Simulation summary

Compound; Space group; System; Theory; Remark; Calculated smallest valence-to-conduction band separation at the same k-point [eV]; measured
caesium tin iodide; Pnma; based on the r²SCAN-rVV10 crystal structure; CAM-B3LYP; it relaxed far from the starting structure; 3.31; -
B1 strontium monotelluride; -; -; B3LYP; -; 3.86; smallest direct gap 3.6 eV (optical spectroscopy)
LiNbO3-type lithium metatantalate; -; -; HSEsol; -; 5.44; smallest direct gap 4.9 eV (298 K)
CsGdCdSe3; Cmcm; based on the r²SCAN-rVV10 crystal structure; PBE0; -; 3.76; band gap 2.54 eV (single crystal, (001) face)
K3Cu3Th2S7; Cmcm; -; revPBE; -; 1.49; optical gap 2.49 eV (at an unstated temperature, by optical spectroscopy)
Ba3P3O10Cl; Pca2_1; -; LAK; -; 5.78; -
Cs2CuNbSe4; Fddd; -; r²SCANh; -; 2.87; -
Cs2Cd3Te4; Ibam; based on the r²SCAN-rVV10 crystal structure; TASK; -; 3.04; band gap 2.45 eV (direct)
cadmium tetraphosphide; P2_1/c; using the r²SCAN-relaxed structure; G0W0 from r²SCAN; -; 1.20; band gap 1.0 eV (monoclinic)
caesium nitrate-II; -; -; r²SCAN0; -; 6.80; -
Sm4GaSbS9; Aea2; -; r²SCAN+D4; 4f levels left out; 2.60; band gap 2.23 eV (orthorhombic)
BiCdO2Cl; P2_1/m; based on the r²SCAN-rVV10 crystal structure; r²SCANh; -; 4.29; -
Ba2ZrS4; I4/mmm; -; PBE0; -; 2.22; -
Mn2ZnAs2; P-3m1; using the r²SCAN-relaxed structure; B3LYP; -; 1.57; -
FeSi-type OsSi; P213; on the r2SCAN structure; r²SCAN0; -; 1.96; band gap 0.34 eV (direct)
In2BP3O12; P63/m; on the r2SCAN structure; GLLB-SC; -; 7.25; -
iridarsenite (iridium diarsenide); -; using the r²SCAN-relaxed structure; LC-ωPBE; -; 5.82; -
chalcopyrite copper aluminium ditelluride; -; based on the r²SCAN-rVV10 crystal structure; HLE17; -; 1.75; band gap 2.06 eV (chalcopyrite, 300 K)
Na2Ga2GeS6; Fdd2; -; HSE06; -; 3.88; band gap 3.29 eV (orthorhombic)
Cs2CdGe3Se8; P2_12_12_1; -; B3LYP; it relaxed far from the starting structure; 2.84; band gap 2.49 eV (orthorhombic)
AgPd(IO3)3; P-1; using the r²SCAN-relaxed structure; PBE0; -; 4.14; -
trigonal antimony(III) iodide; -; -; HSE06; -; 3.03; band gap 2.3 eV
rutile iron difluoride; -; -; HSE06+D3; D3 may have made this false; 3.85; -
cubic perovskite potassium tantalum oxide; -; using the r²SCAN-relaxed structure; QSGW; -; 5.79; smallest direct gap 4.15 eV (295 K, spectroscopic ellipsometry)
Ba4Ge3S9Cl2; P6_3; based on the r²SCAN-rVV10 crystal structure; G0W0 from r²SCAN; -; 4.53; band gap 2.91 eV (hexagonal)
BiSbTeSe2; R3m; -; r²SCAN+D3; -; 0.60; BiSbTeSe2 (tetradymite solid solution, R-3m): band gap 0.3 eV (77 K, scanning tunneling spectroscopy)
Rb2In2(Te4O10)(TeO3)2; P-1; -; r²SCAN; -; 3.59; -
SrGa2S4; Fddd; -; optB86b-vdW; -; 2.76; -
α-quartz GeO2; P3121; -; HSEsol; -; 5.63; band gap 6.6 eV (hexagonal, quartz type)
LaCuOSe; P4/nmm; on the r2SCAN structure; CAM-B3LYP; -; 5.53; band gap 2.82 eV
1:2 ordered perovskite barium magnesium niobium oxide; -; -; r²SCANh; -; 4.35; -
CuFeSe2; P-42m; on the r2SCAN structure; CAM-B3LYP; -; 4.13; -